When CsCl-type AlRu is calculated with PBE, the average volume per atom is 13.6 Å³ per atom. Experimentally, it has a volume of 13.39 Å³/atom (diffraction). When Ga2InScO6 (space group R3, No. 146) (R3 chemical order, 46% hetero-pairs) is calculated with MACE-MPA-0 (machine-learned potential), the average volume per atom is 11.3 Å³ per atom. When Mo3W3Ta (space group Cm, No. 8) (+0.5% (001) biaxial strain) is calculated with PBE, the average volume per atom is 16.3 Å³ per atom. We ran PET-MAD-S 1.6 (machine-learned potential) on Nb2HfPb3O9 (space group Cmmm, No. 65) and found that its average volume per atom is 13.6 Å³ per atom. We ran PBEsol on NiPtMnFe (space group Pmmm, No. 47) (+2% (001) biaxial strain) and found that its average volume per atom is 12.5 Å³ per atom. When stannite-type ZnCu2GeTe4 (+0.8% (001) biaxial strain) is calculated with PET-OMat-S (machine-learned potential), the average volume per atom is 28.2 Å³ per atom. When Hf3Nb3Al2C4 (space group P3m1) (at 6 GPa) is calculated with PBEsol, the average volume per atom is 13.6 Å³ per atom. We ran SevenNet-l3i5 (machine-learned potential) on KBiZr2O6 (space group I-42m) (at 4.5 GPa) and found that its average volume per atom is 13.8 Å³ per atom. We ran MACE-MPA-0+D3(BJ) (machine-learned potential) on ordered AlTe0.25Se0.5S0.25 (space group P3m1, No. 156) and found that its average volume per atom is 25.0 Å³ per atom. We ran PBE on rock-salt NbC (space group Fm-3m) and found that its average volume per atom is 11.2 Å³ per atom. In experiments on it, the volume is 11.16 Å³/atom (diffraction). We ran PBE on WC-type VN and found that its average volume per atom is 8.6 Å³ per atom. As measured, VN (Fm-3m) has a volume of 8.79 Å³/atom (diffraction). We ran PET-OMAD-S (machine-learned potential) on In6WO12 (space group R-3) and found that its average volume per atom is 12.4 Å³ per atom. Experiment gives In6WO12 (R-3) a volume of 12.19 Å³/atom (diffraction).